DFT results

* HfC (P63/mmc): PBE density of states N(E) averaged over approximately EF ± 0.2 eV 0.088 states/eV per atom, energy relative to the P63mc (form 1) phase -286.4 meV per atom
* NiPtCo6 (P4/mmm): EAM (force field) K0 181 GPa
* SnSi7C8 (P3m1): HSE06@PBE calculated Eg (direct) 3.569 eV
* W4MoGe3Si7 (Cm): PET-OMat-S (machine-learned potential) Hill-averaged shear modulus GH 145.8 GPa, aggregate Young's modulus Y (VRH) 350.8 GPa
* columbite Nb2MgO6: SevenNet-0+D3(BJ) (machine-learned potential) cell volume per atom 11.6 Å³ per atom; vs experiment: volume 11.31 Å³/atom (diffraction)
* AlInGa6N8 (P-42m), (001) biaxial strain, ε∥ = +1%, ε⊥ = 0: GFN1-xTB (tight binding) elastic strain energy 1.739 meV per atom, half-trace of the in-plane stress tensor (compression negative) 2.059 GPa
* Zr2PbCaO6 (P4/mmm): PBE calculated Eg (direct) 2.864 eV
* As2Se3, atomically thin sheet, ε_biax = +2.4% in plane: PBE+D3 electron affinity (EA) 3.78 eV
* β-ZrBaP2O8: PBEsol cell volume per atom 15.1 Å³ per atom
* VAlAg4O6 (F222): SevenNet-l3i5 (machine-learned potential) cell volume per atom 12.5 Å³ per atom
* cubic perovskite RuBaO3, pressure: 2 GPa: optB86b-vdW (remark: doubtful) net magnetic moment μ 0.24 Bohr magnetons per atom; vs experiment: RuBaO3 (3C cubic perovskite, Pm-3m) at ambient pressure: saturation moment per atom 0.16 μB
* CoAgCu2 (Cmmm): LDA density of states N(E) averaged over approximately EF ± 0.2 eV 0.855 states/eV per atom, mean Fermi velocity ⟨vF⟩ 2.995 10⁵ m/s, spin polarisation near the Fermi level -66.64 %, max. atomic spin moment ms 1.493 μB
* MoWSe4 (P-6m2): optB88-vdW ΔEf -0.59 eV per atom
* GeSiO4 (C2221), +2% uniaxial deformation along [001]: HSE06@PBE calculated Eg (direct) 6.102 eV
* Au3LiO2 (R-3m): PBEsol (remark: without LO-TO splitting) maximum zone-center phonon frequency (no LO-TO splitting) 729 cm^-1
* AgCs2SbCl6 double perovskite (Fm-3m): PET-OMat-S (machine-learned potential) cell volume per atom 31.8 Å³ per atom; vs experiment: volume 30.32 Å³/atom (213 K, diffraction)